Computed values

| Crystal | Symmetry | System | Theory | Remark | Result | measured |
|---|---|---|---|---|---|---|
| delafossite CuInO2 | R-3m | +0.8% biaxial strain in the (10-10) plane | PBE | - | strain energy 1.275 meV/atom; mean biaxial stress (tension positive) 1.927 GPa | - |
| corundum-type In2O3 | - | - | PBEsol | - | average volume per atom 13 Å³/atom | volume 12.61 Å³/atom (diffraction) |
| Ca2PbSnO6 | I4/m | under an applied pressure of 6 GPa | PET-OMAD-S (machine-learned potential) | - | average volume per atom 13 Å³/atom | - |
| Ti2MnFe | P4/mmm | - | PBEsol | - | theoretical density 6.832 g/cm³; mean nearest-neighbour (NN) spacing 2.535 Å; lattice parameter a 2.926 Å; c 5.862 Å; mean distance between the titanium site and the 8 closest atoms 2.536 Å | - |
| ordered ZnS0.2Se0.4Te0.4 | Imm2 | - | SCAN | - | calculated direct band gap 1.419 eV | - |
| rutile-type SiO2 | - | ε_[110] = +1.5%, uniaxial | PBEsol | - | lattice parameter a 4.228 Å; c 2.673 Å; theoretical density 4.177 g/cm³; mean nearest-neighbour (NN) spacing 1.767 Å; minimum distance from Si to its nearest neighbors 1.762 Å; maximum first-shell bond length around silicon 1.847 Å | unstrained SiO2 (P42/mnm): a = 4.179, c = 2.665 Å (powder); unstrained SiO2 (stishovite, P42/mnm): density 4.28 g/cm³ (ambient conditions) |
| ordered Ge0.25Si0.75O2 | C2 | ε = +1.6% along [010], all other strain components zero | MACE-MPA-0 (machine-learned potential) | - | strain energy 0.622 meV/atom; uniaxial stress (tension positive) 0.800 GPa | - |
| TiGeO4 | Cmmm | under biaxial strain of +1% in the (010) plane, other dimensions fixed | HSEsol | - | calculated band gap 2.7 eV | - |
| PbCo2ZrO6 | P4/mmm | in the BaCo2ZrO6 lattice | PBEsol | doubtful | net magnetic moment μ 0.0 μB/atom | - |
| orthorhombic WP | - | under an applied pressure of 6 GPa | PET-MAD-S 1.6 (machine-learned potential) | - | average volume per atom 14 Å³/atom | WP (Pnma) at ambient pressure: volume 14.39 Å³/atom (diffraction) |
| ordered K0.5Li0.5NbO3 | R3 | - | PBE | - | lowest zone-center optical phonon frequency (negative if imaginary) 101.6 cm⁻¹ | - |
| NbCo6Ge3Si3 | P6mm | - | PBEsol | - | lattice parameter a 4.885 Å; c 7.547 Å; theoretical density 7.970 g/cm³; mean nearest-neighbour (NN) spacing 2.359 Å; minimum distance from Nb to its nearest neighbors 2.522 Å; maximum first-shell bond length around niobium 3.123 Å | - |